First-principles data

Formula; Case; expt.; Theory; Atomic volume [Å^3/atom]
B82 Ni2In; pressurized to 4 GPa; Ni2In (P63/mmc) at ambient pressure: volume 13.56 Å³/atom (diffraction); PET-MAD-S 1.6 (machine-learned potential); 13